Simulation summary

DFT-r2SCAN gives dolomite-type SrSn(BO3)2 (R-3) a crystallographic density Dx of 4.51 g cm⁻³, an energy relative to the most stable decomposition products of -22 meV atom⁻¹ and an E_coh per atom of 6.04 eV/atom.
r²SCAN+rVV10 gives HgIn2Te (R-3m) a B0 of 36 GPa.
r²SCAN+rVV10 predicts that Tl₄SeI₂ (Pbam, no. 55) has a mean atomic volume of 37.9 Å³ per atom.
DFT-r2SCAN gives Sr2FeO4 (I4/mmm) (remark: the magnetic order is undecided) a maximum local magnetic moment of 3.14 Bohr magnetons, a magnetisation μ0M of 0.49 T, a magnitude of the spin polarisation P at the Fermi energy of 35 % and a magnetic energy difference ΔE = E_other − EFM (lowest-energy other order) of 1 meV per magnetic atom. Experiment gives it an ordered moment of 3.5 μB (for Fe, the largest in a cycloid that falls to 1.9 μB, at 1.8 K, by neutron diffraction, on a powder).
PBEsol+DMFT at 600 K, paramagnetic gives CaFeF5 (P21/c) a largest single-axis instantaneous local moment from dynamical mean-field theory of 4.83 Bohr magnetons, a largest long-lived local moment along one axis in paramagnetic DMFT of 4.81 Bohr magnetons and an Eg (DMFT, paramagnetic) of 5.5 eV.
DFT-r2SCAN gives Zn2TiON2 (Cmc21) a total magnetic moment per atom of 0.00 μB per atom.
DFT-r2SCAN predicts that Ti10CoAs5 (I422) has a total magnetic moment per atom of 0.00 μB per atom.
r²SCAN+DMFT at 600 K with a fixed double counting, paramagnetic gives ScMnPt₆ (P4/mmm, no. 123) an Eg (DMFT, paramagnetic) of 0.0 eV, a largest single-axis instantaneous local moment from dynamical mean-field theory of 4.07 Bohr magnetons and a largest long-lived local moment along one axis in paramagnetic DMFT of 3.97 Bohr magnetons.
DFT-r2SCAN gives A15 V₃Sb (Pm3̄n, no. 223) a shear modulus of 86 GPa and a Young modulus of 225 GPa.
r²SCAN+rVV10 gives GaAl₃Sb₄ (P4̄3m, no. 215) a shear modulus of 33 GPa and a Young modulus of 82.3 GPa.
r²SCAN+rVV10 gives SmTl (P4/mmm, no. 123) a formation enthalpy of -0.52 eV/atom.
DFT-r2SCAN gives Y2ZrN3 (P-3m1) a mean atomic volume of 13.6 Å³ per atom.
r²SCAN+U predicts that Ti₄O₅ (I4/m, no. 87) has a total magnetic moment per atom of 0.00 μB per atom.
r²SCAN+DMFT at 600 K predicts that Ra4Ta4O11 (P4/mmm) has a share of the density of states projected onto magnetic ions at the poorer gap edge in dynamical mean-field theory (0 if there is no gap or a wide band sets it) of 0.00 %.
DFT-r2SCAN gives TiTaSi (Fmmm) a mean atomic volume of 15.7 Å³ per atom.
AFQMC on cohesion (against r²SCAN) predicts that CsCO₂N₄ (P1̄, no. 2) has a change in cohesive energy on going from DFT to auxiliary-field QMC of -0.08 eV/atom.
DFT-r2SCAN predicts that SrAuGa (Imm2, no. 44) has a B0 of 53 GPa.
DFT-r2SCAN predicts that BaMg₆Hg₄ (P6̄m2, no. 187) has a computed energy gap of 0.00 eV.
r²SCAN+rVV10 gives MnCr₂O₈ (P3̄, no. 147) a shear modulus of 28 GPa and a Young modulus of 65 GPa.
G0W0 from HSE06 predicts that calcite-type ScBO3 (R-3c) (start: HSE06) has a lowest direct QP gap from one-shot GW on HSE06 with spin-orbit interaction included of 8.16 eV and a smallest vertical gap relative to the band gap Eg, both from HSE06-based G₀W₀ with spin-orbit effects included of 0.00 eV.
DFT-r2SCAN gives SrLaIn (Pnma, no. 62) a computed energy gap of 0.00 eV.
DFT-r2SCAN predicts that Ir₄CuGa₃ (I4/mmm, no. 139) has a crystallographic density Dx of 15.96 g cm⁻³, an energy relative to the most stable decomposition products of 6 meV atom⁻¹, an E_coh per atom of 5.46 eV/atom and an electronic density of states at the Fermi level N(EF) of 0.29 per eV per atom.
DFT-r2SCAN gives La₃Tl (Pm3̄m, no. 221) a formation enthalpy of -0.32 eV/atom.
AFQMC on cohesion (with the RPA's size correction) gives trisodium oxybromide (Na₃OBr) (Pm3̄m, no. 221) an AFQMC cohesive energy of 3.097 eV/atom and a correlation share of E_coh of 37 %.